Computed values

Crystal, Symmetry, System, Theory, Atomic volume [Å^3/atom], experiment
SrCaBi4O8, "Cm, monoclinic", -, PET-OMAD-S+D3(BJ) (machine-learned potential), 16, -
Ni3Si, P63/mmc, -, DFT (r2SCAN), 10, -
W2Co3Al, "Cmmm, orthorhombic", (001)-plane biaxial strain: -2.4%, DFT-PBEsol, 12, -
Cd2Hg3SSe4, "R3m, rhombohedral", -, DFT-PBEsol, 28, -
Al2SbAs, "P4/mmm, tetragonal", -, WC, 21, -
C15 NbCo2, Fd-3m, +2% uniaxial strain along [111], hybrid DFT (HSE06), 12, unstrained NbCo2 (Fd-3m): volume 12.95 Å³/atom (diffraction)
α-stannous oxide, -, -, DFT (LDA), 16, volume 17.48 Å³/atom (diffraction)
Mo2N, I41/amd, -, DFT (r2SCAN), 12, volume 11.76 Å³/atom (diffraction)
LaAlS2, "P21/m, monoclinic", -, DFT (r2SCAN), 22, -
Cu6SnWSe4S4, "Imm2, orthorhombic", -, hybrid DFT (HSE06), 22, -
strontium orthostannate, "Cmce, orthorhombic", under 10 GPa, hybrid DFT (HSE06), 14, -
Ti2Se3, "R-3c, rhombohedral", (0001)-plane biaxial strain: -0.5%, DFT-PBEsol, 20, -
C5P4, "R3c, rhombohedral", -, rVV10, 21, -
Pb2Fe2OS2F2, "I4/mmm, tetragonal", (001)-plane biaxial strain: -1%, PET-OMat-S (machine-learned potential), 17, -
GaAl3P3As, "Pm, monoclinic", -, DFT (r2SCAN), 21, -
Nb4AsP3, Pmm2, -4.5% biaxial strain in the (001) plane, hybrid DFT (HSE06), 15, -
FeAuNi, I4mm, -, DFT (r2SCAN), 13, -
AgCuHgGeSe4, "I-4, tetragonal", (100)-plane biaxial strain: +0.5%, N12, 25, -
CaZrP, "P4/nmm, tetragonal", -, PET-MAD-S 1.6 (machine-learned potential), 22, -
strontium stannate, "C2/m, monoclinic", -, SevenNet-l3i5+D3(BJ) (machine-learned potential), 15, SrSnO3 (Pnma): volume 13.13 Å³/atom (diffraction)
HfZr3Pd2, "P4mm, tetragonal", under 4 GPa, r2SCAN+SOC, 19, -
FeGa2Se4, "I-4, tetragonal", -, PET-OMat-S (machine-learned potential), 25, -
TiNb2AlC2, "P63/mmc, hexagonal", -, DFT (r2SCAN), 13, -
GaAl3N4, "P-4m2, tetragonal", -, OFR2, 11, -
ScAuO2, P63/mmc, -1% biaxial strain in the (0001) plane, PET-OMat-S (machine-learned potential), 14, -
h-BN-type magnesia, -, under 2 GPa, PET-OMat-S (machine-learned potential), 11, "MgO (Fm-3m) at ambient pressure: volume 9.28 Å³/atom (77 K, diffraction)"
Mg2BeHgTe4, P-42m, -, hybrid DFT (HSE06), 31, -
Sc2Si, Cmcm, -, optB88-vdW, 20, -
Mo3IrAgAl3, "P3m1, trigonal", -, r2SCAN+rVV10, 16, -
KScPo2, "P63/mmc, hexagonal", -, vdW-DF-C09, 34, -
TiLi, P4/nmm, -, HISS, 19, -
MgHg3SeTe2S, "Pm, monoclinic", -, DFT-PBEsol, 30, -